Simulation summary

hexagonal SiSn (space group P6₃mc), -1% (0001) biaxial strain by PBEsol -> average volume per atom 26 Å^3/atom
Sr2SnPbBr8 (space group C2/m) by M06-HF -> calculated VBM–CBM gap 8.0 eV
orthorhombic Ca₃SeC₃ (space group Cmmm), +1.5% axial strain along [010] at fixed cross-section by PBEsol+D4 -> lowest zone-center optical phonon frequency (negative if imaginary) 46.68 cm-1
Sn3Ge5 (space group Cm) by r2SCAN -> electronic density of states near the Fermi level (within about 0.4 eV) 0.065 states/eV per atom, ΔH_mix from the P63/mmc end members Ge and Sn 47.59 meV atom⁻¹
rhombohedral Ge₄C (space group R3m), +1% (0001) biaxial strain by HSE06 -> calculated VBM–CBM gap 0.0 eV
orthorhombic NbPt (space group Amm2), uniaxial strain ε = -0.5% along [001] by r²SCAN+SOC -> electronic density of states near the Fermi level (within about 0.2 eV) 0.889 states/eV per atom
Si3CO8 (space group C2) by SevenNet-0 (machine-learned potential) -> lowest zone-center optical phonon frequency (negative if imaginary) 47.51 cm-1
tetragonal TiAgGa₂ (space group P4/mmm) by HSE06 (remark: without LO-TO splitting) -> highest-frequency Γ mode without LO–TO splitting 251 cm-1
2H-Au by EAM (force field) -> average volume per atom 17 Å^3/atom [experiment: volume = 17.77 Å³/atom (diffraction)]
tetragonal AuCu₂Zn (space group P4/mmm) by rMS-RPBEl -> electronic density of states near the Fermi level (within about 0.2 eV) 0.302 states/eV per atom, avg. Fermi velocity vF 9.126 10⁵ m/s
cubic Zn₂Si (space group Fm3̄m) by LDA -> lowest zone-center optical phonon frequency (negative if imaginary) 137.9 cm-1
rhombohedral In₃GaSbAs₃ (space group R3m) by LDA -> average volume per atom 28 Å^3/atom
trigonal Ga₄Te₃Se (space group P3m1), external pressure of 3 GPa by r²SCAN+D3(BJ) -> lattice parameter a 3.923 Å, unit-cell parameter c 15.96 Å, crystal density 5.783 g cm⁻³, ⟨dNN⟩ 2.487 Å, shortest center-to-vertex distance in the Te coordination polyhedron 2.608 Å, longest Te bond length in the first coordination shell 2.611 Å
HfVS2Se2 (space group C2/m) by PBEsol -> electronic density of states near the Fermi level (within about 0.2 eV) 0.459 states/eV per atom, degree of spin polarisation around EF 83.07 %, maximum atom-resolved spin moment 1.380 μB
SrClBr (space group R-3m) by PBEsol -> static dielectric constant 8
trigonal NbTi₂SiC₄ (space group P3m1) by AM05 -> electronic density of states near the Fermi level (within about 0.2 eV) 0.324 states/eV per atom
trigonal MgBeZn₂O₄ (space group P3m1) by HISS+SOC -> calculated VBM–CBM gap 4.6 eV
rhombohedral InGa₃AsSb₃ (space group R3m), -3% (0001) biaxial strain by r2SCAN -> lowest zone-center optical phonon frequency (negative if imaginary) 31.49 cm-1
monoclinic Sr₂Lu₂Cu₂Se₃S₃ (space group Cm), uniaxial strain ε = -1.5% along [010] by r²SCAN+SOC -> calculated VBM–CBM gap 1.3 eV
W6Ge2P (space group P-62m) by r²SCAN-L (remark: doubtful: it includes the strain energy of another functional's geometry) -> ΔHf 0.2 eV/atom
rhombohedral SrSnS₂ (space group R3̄m) by DSH -> calculated VBM–CBM gap 2.1 eV
tetragonal SrRh₂As₂ (space group I4/mmm), uniaxial strain ε = +3.6% along [001] by rev-vdW-DF2 -> lowest zone-center optical phonon frequency (negative if imaginary) 90.91 cm-1
tetragonal Sc₂RuNi (space group P4/mmm) by LDA -> electronic density of states near the Fermi level (within about 0.2 eV) 0.372 states/eV per atom, avg. Fermi velocity vF 4.499 10⁵ m/s
tetragonal TiCoAl₂ (space group P4/mmm) by r2SCAN -> crystal density 4.707 g cm⁻³, ⟨dNN⟩ 2.704 Å, lattice parameter a 3.824 Å, unit-cell parameter c 3.878 Å, ⟨dNN⟩ (Co site, 12-fold coordination) 2.717 Å
hexagonal TiS (space group P6₃/mmc), -2.4% biaxial strain in (101̄0), no Poisson relaxation by r2SCAN -> ⟨dNN⟩ 2.431 Å, shortest center-to-vertex distance in the S coordination polyhedron 2.431 Å, longest S bond length in the first coordination shell 2.441 Å
tetragonal CoCuAl (space group I4mm) by HISS -> electronic density of states near the Fermi level (within about 0.2 eV) 0.256 states/eV per atom, avg. Fermi velocity vF 8.156 10⁵ m/s
tetragonal TaPd₂Al (space group P4/mmm) by HSE06 -> electronic density of states near the Fermi level (within about 0.2 eV) 0.469 states/eV per atom, avg. Fermi velocity vF 6.524 10⁵ m/s, GH 76.10 GPa, Young's modulus (Voigt–Reuss–Hill average) 202.0 GPa, c11 269.9 GPa, c12 140.7 GPa
monoclinic HfPd₅ (space group P2/m) by optB86b-vdW -> electronic density of states near the Fermi level (within about 0.4 eV) 0.546 states/eV per atom
tetragonal Hf₄GaSi (space group I422) by MACE-MPA-0 (machine-learned potential) -> c44 90.31 GPa, Voigt-Reuss-Hill Poisson ratio ν_VRH 0.277, polycrystalline longitudinal sound velocity 4.456 km/s, transverse acoustic velocity vT in polycrystalline form 2.475 km/s, Debye temperature ΘD from the average sound velocity 307.4 K
orthorhombic CaAg₂SiS₄ (space group I222) by HISS -> conduction-band effective mass 0.28 m₀
orthorhombic BeZn₄Se₄Te (space group Imm2) by PBEsol -> Debye temperature ΘD from the average sound velocity 281.6 K
triclinic I₂Cl (space group P1) by r²SCAN+D3(BJ) -> average volume per atom 40 Å^3/atom